{"formula": "Al₈CuRu₃", "sg": "C2/m", "xc": "vdW-DF-C09", "D(E) averaged from about 0.4 eV below to about 0.4 eV above E_F [states/eV per atom]": 0.254}
{"formula": "Sn₂Pb₃S₄Se (100)", "sg": "I4mm", "case": "8.3 Å film", "xc": "optB88-vdW", "remark": "doubtful: the cells may differ in a second way, such as a distortion that only some of them made, so their differences needn't come from the stated change", "electron affinity [eV]": 3.47}
{"formula": "InY₂N (110)", "sg": "Cmcm", "case": "10.3 Å film", "xc": "DFT (PBEsol)", "electron work function [eV]": 2.99}
{"formula": "Mo₂Si", "sg": "I4/mcm", "case": "substitutional tantalum on the molybdenum site, 1 in 16", "xc": "DFT (r2SCAN)", "substitution energy [eV]": -0.49}
{"formula": "ZnNiCoGe (110)", "sg": "F4̄3m", "case": "8.1 Å film", "xc": "HSE12s", "D(E) averaged from about 0.2 eV below to about 0.2 eV above E_F [states/eV per atom]": 0.268, "spin polarisation of the electronic states near the Fermi level [%]": 7.60, "largest on-site spin moment [μ_B]": 1.979}
{"formula": "BiAgBaSe₃", "sg": "P2₁/m", "xc": "DFT (PBEsol)", "volume per atom [Å^3/atom]": 28.0}
{"formula": "Al₃InN₂P₂", "sg": "P3m1", "xc": "SOGGA", "D(E) averaged from about 0.2 eV below to about 0.2 eV above E_F [states/eV per atom]": 0.104}
{"formula": "Ga₃NPSb (010)", "sg": "Cm", "case": "5.6 Å film", "xc": "HISS", "electron affinity [eV]": 4.29}
{"formula": "Pb₂Ti₆O (101̄0)", "sg": "P3̄m1", "case": "20.6 Å film", "xc": "r2SCAN+rVV10", "E_surf [J/m2]": 1.57}
{"formula": "Si₅C", "sg": "P2/m", "case": "substitutional gallium on the silicon site (site 3 of 5), 1 in 20", "xc": "DFT (PBEsol)", "D(E) averaged from about 0.4 eV below to about 0.4 eV above E_F [states/eV per atom]": 0.200}
{"formula": "TiGeTe₄", "sg": "Cmc2₁", "case": "substitutional antimony on the tellurium site (site 4 of 4), 1 in 24", "xc": "DFT (LDA)", "remark": "doubtful: it includes the strain energy of another functional's geometry", "substitution energy [eV]": 0.44}
{"formula": "RhCuLaGe₂ (100)", "sg": "I4̄m2", "case": "8.4 Å film", "xc": "hybrid DFT (HSE06)", "electron work function [eV]": 3.69}
{"formula": "V5Ir4Pt", "sg": "P4/mmm", "case": "(110) surface, 7.7 Å film", "xc": "vdW-DF3-opt1", "remark": "doubtful: it includes the strain energy of another functional's geometry", "E_surf [J/m2]": 3.28}
{"formula": "trirutile nickel tantalate", "case": "substitutional vanadium on the nickel site, 1 in 4", "xc": "DFT (r2SCAN)", "substitution energy [eV]": -2.47}
{"formula": "ordered AlP₀.₆As₀.₄ (100)", "sg": "C2", "case": "8.8 Å film", "xc": "DFT (PBEsol)", "E_surf [J/m2]": 1.42}
{"formula": "AcFBrI", "case": "neutral Ac vacancy in a sheet, 36-atom cell, from the pure elements", "xc": "DFT (r2SCAN)", "formation energy E_f [eV]": 11.09}
{"formula": "FrSeO₂F (010)", "sg": "P2₁/m", "case": "13.2 Å film", "xc": "BEEF-vdW", "electron affinity [eV]": 2.92}
{"formula": "CmCdO₂", "sg": "P4/mmm", "xc": "TM", "volume per atom [Å^3/atom]": 15.0}
{"formula": "YRh2Sn", "sg": "I4/mmm", "case": "Ga substituting for Sn, 1 in 8", "xc": "r2SCAN+SOC", "D(E) averaged from about 0.4 eV below to about 0.4 eV above E_F [states/eV per atom]": 0.391}
{"formula": "CuPS₃", "sg": "P4₂/mnm", "case": "substitutional platinum on the copper site, 25% Pt", "xc": "hybrid DFT (HSE06)", "remark": "doubtful: the run may have ended in a false, metastable or unconverged electronic or spin state", "calculated max. energy gap near E_F [eV]": 1.074, "calculated E_gap (HOMO-LUMO) [eV]": 0.000, "measured": "undoped CuPS3 (P42/mnm): band gap = 2.2 eV (298 K, UV-vis diffuse reflectance)"}
{"formula": "GaAcF₆ (112̄0)", "sg": "R3̄m", "case": "7.1 Å film", "xc": "GAM", "remark": "doubtful: it includes the strain energy of another functional's geometry", "E_surf [J/m2]": 0.24}
{"formula": "Sr2AuGe3", "sg": "Fmmm", "xc": "r2SCAN+SOC", "D(E) averaged from about 0.4 eV below to about 0.4 eV above E_F [states/eV per atom]": 0.217}
{"formula": "YClBr₂", "sg": "C2/m", "case": "two-dimensional crystal, 5 layers", "xc": "rVV10", "valence band maximum below the vacuum level [eV]": 7.39}
{"formula": "BiMg₄SbP₂O₁₂", "sg": "Amm2", "xc": "DFT (PBEsol)", "mixing energy relative to Mg₂BiPO₆ and Mg₂SbPO₆ in the Cmcm structure [meV atom⁻¹]": -1.774}
{"formula": "ZnPt₂LaSi (100)", "sg": "P4/nmm", "case": "8.4 Å film", "xc": "hybrid DFT (HSE06)", "remark": "doubtful: it includes the strain energy of another functional's geometry", "E_surf [J/m2]": 1.10}
{"formula": "InBP₂ (112̄0)", "sg": "P3m1", "case": "9.0 Å film", "xc": "PBEsol+D3", "calculated E_gap [eV]": 0.63}
{"formula": "Ag₂LaLiP₂ (101̄0)", "sg": "P3̄m1", "case": "14.8 Å film", "xc": "PET-OMAD-S (machine-learned potential)", "E_surf [J/m2]": 1.09}
{"formula": "AlMo₄Nb₅ (110)", "sg": "P4/mmm", "case": "9.1 Å film", "xc": "r2SCAN+SOC", "electron work function [eV]": 4.60}
{"formula": "ScCaAsO", "sg": "Pmma", "case": "neutral arsenic on the scandium site, 32-atom cell", "xc": "DFT (PBEsol)", "D(E) averaged from about 0.4 eV below to about 0.4 eV above E_F [states/eV per atom]": 0.037}
{"formula": "Cu2GeS3", "sg": "Imm2", "case": "(010) surface, 16.5 Å film", "xc": "DFT (r2SCAN)", "remark": "doubtful: the gap is so narrow that the bands may be crossed or inverted", "calculated smallest direct gap [eV]": 0.068, "measured": "bulk Cu2GeS3 (Cc): band gap = 1.59 eV (exciton photoluminescence)"}
{"formula": "MoWTa₂O₁₁", "sg": "R3m", "case": "two-dimensional crystal, 2 layers", "xc": "DFT (LDA)", "remark": "doubtful", "directionally averaged hole effective mass (harmonic mean) [m_e]": 1.614}
{"formula": "ZrWC2", "sg": "P3", "xc": "AM05", "D(E) averaged from about 0.4 eV below to about 0.4 eV above E_F [states/eV per atom]": 0.440}